When CO2 in P42/mnm, No. 136 (P = 4 GPa) is calculated with MACE-MPA-0 (machine-learned potential), the volume is 9 Å³/atom. When CO2 (Pa-3) at ambient pressure is measured, the volume is 14.82 Å³/atom (150 K, diffraction).

We ran PBEsol on Pb4SSe3 in P4/mmm, No. 123 and found that its volume is 28 Å³/atom.